Simulation summary

UAsS(100) surface (P4/nmm, #129) (film thickness 3.8 Å) was studied in DFT-r2SCAN, where its computed band gap equals 0.00 eV. In experiments on bulk UAsS (P4/nmm), the band gap is 0 eV (a metal, no gap). Within MS2, Li2TlAsI6 (R-3, #148) (remark: doubtful: it includes the strain energy of another functional's geometry) is found to have a formation energy of -0.79 eV/atom. Nb2Cu(100) surface (P4/nmm, #129) (film thickness 8.1 Å) was studied in DFT-HSE06 (remark: doubtful: it includes the strain energy of another functional's geometry), where its surface energy equals 2.32 J/m2. Within DFT-r2SCAN, a selenium-for-tellurium substitution (Se_Te) in La3Te4 (I-43d, #220) (1-in-16 replacement) is found to have a lattice constant a of 9.683 Å, a mean distance from the doped site to its 9 nearest neighbours of 3.417 Å and a change in volume per atom of -1.051 %. Within DFT-r2SCAN, F substituting for O in Cu6ZnO8 (I4/mmm) (1 in 16) is found to have a density of states within about 0.4 eV of the Fermi level of 0.460 states/eV per atom. A neutral carbon-site vacancy (V_C) (next to 6 Zr) in Hf2Zr3C2N3 (Cm, #8) (30-atom supercell, referenced to the pure elements) was studied in DFT-HSE06 (remark: doubtful: it includes the strain energy of another functional's geometry), where its formation energy equals 1.77 eV. Within DFT-PBEsol, a neutral O vacancy (5-fold site) in Ca2PtO4 (Cmmm) (28-atom cell, from the pure elements) is found to have a formation energy of 3.65 eV. Within DFT (LDA), a neutral selenium-site vacancy (V_Se) (site 5 of 8) in MgZnSe2 (Cm, #8) (32-atom supercell, referenced to the pure elements) (remark: doubtful: it includes the strain energy of another functional's geometry) is found to have a formation energy of 3.70 eV. Within r²SCAN+D3(BJ), the (11-20) surface of RbLiGeF6 (P312) (10.4 Å film) is found to have a surface energy of 0.75 J/m2. Within DFT-HSE06, an aluminum-for-palladium substitution (Al_Pd) in PdSnSe3 (C2/m, #12) (1-in-6 replacement) (remark: doubtful: it includes the strain energy of another functional's geometry) is found to have a substitution energy of 0.67 eV. Li2TiO3(010) surface (C2/c, #15) (film thickness 4.3 Å) was studied in WC, where its ionization potential equals 5.88 eV. Within PBEsol+SOC, a (0001) film of MoRu2 (about 13 Å thick, with Co for the outermost Ru) is found to have a computed band gap of 0.00 eV. Within PBEsol+D3(BJ), a barium-for-potassium substitution (Ba_K) (next to 3 As, 6 K and 1 P) in K4ZnAsP (R3m, #160) (1-in-16 replacement) (remark: doubtful: it includes the strain energy of another functional's geometry) is found to have a substitution energy of -0.32 eV. CaB2C2 (I4/mcm, #140) was studied in DFT-PBEsol, where its hole mass (harmonic mean over directions) equals 0.511 m_e, its shear modulus (Hill average) equals 100.8 GPa, its Young's modulus (Hill average) equals 244.3 GPa, its elastic constant C11 equals 443.8 GPa, its elastic constant C12 equals 230.2 GPa and its elastic constant C13 equals 20.38 GPa. Neutral aluminum on the indium site (Al_In) (site 2 of 5) in In5Al3P7Sb (Pm, #6) (32-atom supercell, referenced to the pure elements) was studied in DFT-HSE06 (remark: doubtful: it includes the strain energy of another functional's geometry), where its formation energy equals -0.74 eV. Co3Sn2 (C2/m, #12) was studied in DFT-r2SCAN, where its lattice constant a equals 9.189 Å, its lattice constant b equals 5.301 Å and its lattice constant c equals 7.162 Å. CrSi2-type NbGe2(0001) surface (film thickness 11.3 Å) was studied in DFT-HSE06, where its work function equals 4.36 eV. W2Pd3Pt3 (C222, #21) was studied in DFT-PBEsol, where its density of states within about 0.4 eV of the Fermi level equals 0.610 states/eV per atom and its energy of mixing from WPd3 and WPt3 in the I4/mmm structure equals -20.45 meV/atom. BaHfAs2 (C2/m, #12) was studied in DFT-HSE06, where its volume equals 26.6 Å³/atom. The (110) surface of HfNiGe (F-43m) (12.3 Å film) was studied in HSE03, where its electron affinity equals 3.87 eV. Within r²SCAN+rVV10, a nickel-for-cobalt substitution (Ni_Co) in ThCr2Si2-type LaCo2P2 (Ni doping level: 25%) (remark: doubtful: the average over energy may be far from the value at the Fermi level itself, and can even change the other way) is found to have a spin polarisation near the Fermi level of 11.05 %. Within DFT-PBEsol, a neutral Cu vacancy in CuAlF6 (R-3) (32-atom cell, from the pure elements) is found to have a formation energy of 8.58 eV. Within DFT-HSE06, Sr8Mg4In12Al15Cd (I-4m2, #119) is found to have a density of states within about 0.4 eV of the Fermi level of 0.225 states/eV per atom. Within DFT (LDA), the (001) surface of ZrS2 (Fd-3m) (12.9 Å film) (remark: doubtful: it includes the strain energy of another functional's geometry) is found to have a surface energy of 0.66 J/m2. Zr substituting for Y (site 1 of 2) in LaY2LuO6 (R3) (1 in 6) was studied in DFT-PBEsol, where its net spin moment of the cell equals 0.957 μB and its largest spin moment on one atom equals 0.245 μB. Within DFT (LDA), a neutral P-on-Al antisite in Al4Sb3P (P-43m) (32-atom cell) is found to have a computed widest gap near the Fermi level of 0.456 eV and a computed gap between filled and empty levels of 0.456 eV. Within DFT-PBEsol, HfV2O6 (C2/m, #12) is found to have a bulk modulus of 112 GPa. Ba3Sr3Ca(0001) surface (P63/m, #176) (film thickness 3.4 Å) was studied in DFT-HSE06, where its computed band gap equals 0.00 eV. Within DFT (LDA), Zr4Zn3Al(110) surface (P4/mmm, #123) (film thickness 6.5 Å) (remark: doubtful: it includes the strain energy of another functional's geometry) is found to have a surface energy of 1.86 J/m2. Ir5Pt(110) surface (P4/mmm, #123) (film thickness 7.7 Å) was studied in DFT-PBEsol, where its work function equals 5.69 eV. Within DFT-r2SCAN, YIr3AlB (P63/mmc, #194) (remark: doubtful: the cell and its end members may not have kept one structure) is found to have an energy of mixing from YIr3B2 and YIr3Al2 in the P6/mmm structure of 187.8 meV/atom. A neutral nitrogen-site vacancy (V_N) (next to 3 Mg and 3 Ta) in Mg5Ta3N8 (R-3m, #166) (32 atoms per supercell) was studied in HISS, where its density of states within about 0.4 eV of the Fermi level equals 0.149 states/eV per atom.